Computed values

We ran rev-vdW-DF2 on SbAsTe3 in No. 36 and found that its ρ_calc is 6.15 g/cm³ and its energy above the convex hull of competing phases is 34 meV atom⁻¹.
We ran DFT (r2SCAN) on Sn4PtPd15 in No. 123 and found that its V/N is 15.8 Å^3/atom.
We ran DFT (r2SCAN) on GaZr3C in No. 221 and found that its net magnetization is 0.00 μB/atom.
When K2SrC2O6 in No. 166 is calculated with r²SCAN+rVV10, the ΔHf is -2.19 eV per atom.
We ran the study of a defect (r²SCAN, against HSE06's band edges) on Ni in an interstitial position (Ni_{i}) in Al3Ca3SbSi2O14 in No. 150 and found that its E_form (mid-gap Fermi level, growth conditions favoring the defect) is 2.35 eV and its formation energy of the interstitial with the Fermi level at midgap, referenced to the pure element is 2.25 eV.
When Gd3NSe3 in No. 62 is calculated with DFT (r2SCAN), the shear modulus is 31 GPa and the Young's modulus of elasticity is 81 GPa.
We ran DFT (r2SCAN) on FeMn4Ge in No. 8 and found that its shear modulus is 41 GPa and its Young's modulus of elasticity is 105 GPa.
In experiments on TiCaO3 (Pnma), the band gap is 3.3 eV (powder, diffuse reflectance). We ran GW (G0W0 from r²SCAN) on tetragonal TiCaO3 perovskite and found that its calculated energy band gap is 4.16 eV.
When GaZn3Pt4 in No. 139 is calculated with DFT (r2SCAN), the ΔHf is -0.64 eV per atom.
When delta-Al3Ni2 is calculated with DFT (r2SCAN), the hydrogen adsorption energy calculated with the r²SCAN functional is -0.28 eV.
We ran the study of adsorption in HSE06 (starting from r²SCAN+rVV10's structures) on the (001) surface of CuTe2I in P21/c and found that its HSE06 adsorption energy of CO is -0.03 eV.
We ran DFT (r2SCAN) on PbAgLa in No. 186 and found that its γ (most stable face and termination) is 0.88 J m-2 and its WF of the most easily formed facet in its most stable termination is 3.52 eV.
We ran the study of a defect (r²SCAN, along one configuration coordinate) on Si on V's site in MgV2O6 in C2/m and found that its total Huang-Rhys (HR) factor of the defect centre is 19.6 and its room-temperature linewidth of the acceptor emission band is 0.682 eV.
When Mg2Sc6O in No. 225 is calculated with r²SCAN+rVV10 (remark: the magnetic order is undecided), the max. atomic moment is 0.08 μB, the saturation magnetization is 0.07 T, the magnitude of the spin polarization at the Fermi level is 21 % and the energetic preference for ferromagnetism over the lowest-lying alternative ordering is 1 meV per magnetic atom.
We ran RPBE on a (10-12)-oriented Co3Fe2Ge surface in No. 164 and found that its RPBE molecular adsorption energy of CO is -1.47 eV.
We ran r²SCAN+rVV10 on GeICl3 in No. 11 and found that its V/N is 33.7 Å^3/atom.
We ran r²SCAN+rVV10 on a (0001)-oriented CuBa2O2Br surface in No. 166 and found that its surface energy per unit area is 0.58 J m-2.
When Nb5Ba5O17 in No. 71 is calculated with DFT (PBEsol), the ΔHf is -2.99 eV per atom.
When NdBrF2 in No. 11 is calculated with r²SCAN+rVV10, the V/N is 18.5 Å^3/atom.
We ran DFT (r2SCAN) on Pd3NaB in No. 191 and found that its shear modulus is 24 GPa and its Young's modulus of elasticity is 67 GPa.
As measured, ThGeO4 (I41/amd) has a volume of 14.24 Å³/atom (diffraction). When ThGeO4 in I41/a is calculated with hybrid DFT (HSE06), the V/N is 12.7 Å^3/atom.
We ran r²SCAN+rVV10 on the (010) surface of SrCuScTe3 in Cmcm and found that its surface energy per unit area is 0.59 J m-2.
We ran an optimally tuned hybrid (PBE-based, with a spin-orbit correction) on Cd4CsAs3 in No. 123 and found that its excess of the minimum direct energy gap over Eg as predicted by the optimally tuned hybrid is 0.00 eV.
We ran DFT (r2SCAN) on CoSrO2 in No. 63 and found that its ΔHf is -2.06 eV per atom.
We ran DFT (r2SCAN) on a (0 1 0)-oriented FeSr4O6 surface in No. 15 and found that its adsorption energy of intact CH4 (r²SCAN) is -0.16 eV.
When a (1 1 -1)-oriented MgBi4O9 surface in No. 13 is calculated with DFT (r2SCAN), the E_vac − E_VBM is 6.54 eV.
We ran DFT (r2SCAN) on Cu6ScSi2 in No. 123 and found that its calculated energy band gap is 0.00 eV.
When interstitial O in rock-salt CrN in Fm-3m is calculated with DFT (r2SCAN), the Eb of one added O atom is -1.73 eV, the relaxation volume of one O interstitial is 10.8 Å^3 and the Δμ_tot of the cell upon incorporation of a single O atom is 0.00 μB.
We ran r²SCAN+rVV10, with faces that a learned potential relaxed and DFT didn't on Sn4Cu4Y3 in No. 71 and found that its 5 nm particle formation energy from slabs optimized with a machine learning potential rather than DFT is -0.381 eV per atom.
We ran r²SCAN+rVV10 on a (1 2 0)-oriented InBiO4 surface in No. 13 and found that its surface energy per unit area is 1.34 J m-2.
In experiments on NiLiO2 (R-3m), the formation enthalpy is -593.2 kJ/mol (powder, 298 K, high-temperature oxide melt drop solution calorimetry). When NiLiO2 in No. 12 is calculated with r²SCAN+U+rVV10, the ΔHf is -1.50 eV per atom.
We ran DFT (r2SCAN) on a (1 0 0)-oriented sigma-phase Pt4Ta11 surface and found that its surface energy per unit area is 2.89 J m-2.